{"compound": "K2NiF4-type C2S", "experiment": "Ca2SiO4 (P21/c): volume 12.36 Å³/atom (diffraction)", "method": "MACE-MPA-0 (machine-learned potential)", "mean atomic volume [Å³/atom]": 10.9}
{"compound": "SnSi₄Ge₂C", "space_group": "No. 6", "system": "(001) in-plane biaxial strain of -1%", "method": "PBEsol", "remark": "without LO-TO splitting", "ω_max(Γ) [cm⁻¹]": 758}
{"compound": "LiSrSb", "space_group": "No. 194", "method": "SevenNet-l3i5+D3(BJ) (machine-learned potential)", "elastic modulus C44 [GPa]": 25.34, "Poisson's ratio (Voigt–Reuss–Hill average)": 0.258, "polycrystalline longitudinal sound velocity [km/s]": 3.885, "polycrystalline shear wave velocity [km/s]": 2.219, "Debye temperature ΘD from the average sound velocity [K]": 245.1}
{"compound": "europium dicarbide", "space_group": "No. 139", "experiment": "EuC2 (C2/c): volume 18.70 Å³/atom (298 K, diffraction)", "method": "HSE12s", "mean atomic volume [Å³/atom]": 18.7}